When wurtzite indium bismuthide is calculated with r2SCAN+rVV10, the V/N is 37.8 Å^3/atom. In the lab, InBi (P4/nmm) shows a volume of 29.88 Å³/atom (diffraction). We ran r²SCAN on Ti6Rh7Ga16 in Fm-3m and found that its V/N is 15.2 Å^3/atom. When Ni₂CoAl in I4/mmm is calculated with r²SCAN, the V/N is 11.2 Å^3/atom. We ran r²SCAN on Y₄CoIn in F4̄3m and found that its V/N is 26.1 Å^3/atom. We ran r2SCAN+rVV10 on C₁₃H₈N₄S₄ in C2/c and found that its V/N is 12.1 Å^3/atom. When ScMg₂Pd₅ in I4/mmm is calculated with r²SCAN, the V/N is 15.7 Å^3/atom. When KNiAu₃(CN)₆ in P312 is calculated with r²SCAN, the V/N is 18.1 Å^3/atom. When Cs₄OI₂ in I4/mmm is calculated with r2SCAN+rVV10, the V/N is 45.4 Å^3/atom. We ran r²SCAN on rhodium silicide (RhSi) in P2₁/c and found that its V/N is 13.2 Å^3/atom. In the lab, it shows a volume of 13.04 Å³/atom (diffraction). When BaSnSiSe₄ in P2₁/m is calculated with r2SCAN+rVV10, the V/N is 28.6 Å^3/atom. We ran r2SCAN+rVV10 on C₄H₁₂ClP in P6₃mc and found that its V/N is 10.3 Å^3/atom. When RuV₅Te₁₂ in C2/m is calculated with r2SCAN+rVV10, the V/N is 25.9 Å^3/atom. When LuU₂N₂Se₃ in I4/mmm is calculated with r²SCAN, the V/N is 20.6 Å^3/atom. We ran r²SCAN on ScNi₂Sb in P6₃/mmc and found that its V/N is 15.7 Å^3/atom. When Y₂AuC in P6₃/mmc is calculated with r²SCAN, the V/N is 20.6 Å^3/atom. When K₂Pu₂HfTe₆ in C2/m is calculated with r2SCAN+rVV10, the V/N is 37.3 Å^3/atom. When Ti4Nb3Sn in P4/mmm is calculated with r²SCAN, the V/N is 17.9 Å^3/atom. When ScMoMn₄ in F4̄3m is calculated with r²SCAN, the V/N is 15.1 Å^3/atom. When Ti₂Ni in I4/mmm is calculated with r²SCAN, the V/N is 14.4 Å^3/atom. In the lab, Ti2Ni (Fd-3m) shows a volume of 15.11 Å³/atom (diffraction). When ScNi₄Al in F4̄3m is calculated with r²SCAN, the V/N is 12.6 Å^3/atom. When Mg₆AuGa in I4/mmm is calculated with r²SCAN, the V/N is 20.0 Å^3/atom. We ran r²SCAN on NaLi₄AuO₄ in C2/m and found that its V/N is 10.8 Å^3/atom. We ran r²SCAN on Yb₅Ni₄Sn₁₀ in P4/mbm and found that its V/N is 22.3 Å^3/atom. When CaNi₆Cu₆ in Immm is calculated with r²SCAN, the V/N is 12.3 Å^3/atom. When YbPtIn₄ in Cmcm is calculated with r²SCAN, the V/N is 23.2 Å^3/atom. Experimentally, it has a volume of 23.04 Å³/atom (diffraction). When Ac₂AuP₂O in C2/m is calculated with r²SCAN, the V/N is 23.1 Å^3/atom. When In4Ga in P4/nbm is calculated with r²SCAN, the V/N is 25.4 Å^3/atom. When trizinc diantimonide (Zn₃Sb₂) in P4̄2₁m is calculated with r²SCAN, the V/N is 23.3 Å^3/atom. We ran r2SCAN+rVV10 on La₂AlTe in Cmcm and found that its V/N is 32.1 Å^3/atom. We ran r²SCAN on Pa2S3 in Pnma and found that its V/N is 21.6 Å^3/atom. We ran r²SCAN on TaCuAu in P6̄m2 and found that its V/N is 15.3 Å^3/atom. When C₈H₈Br₂CoN₂S₂ in C2/c is calculated with r2SCAN+rVV10, the V/N is 12.9 Å^3/atom. In the lab, it shows a volume of 13.54 Å³/atom (293 K, diffraction).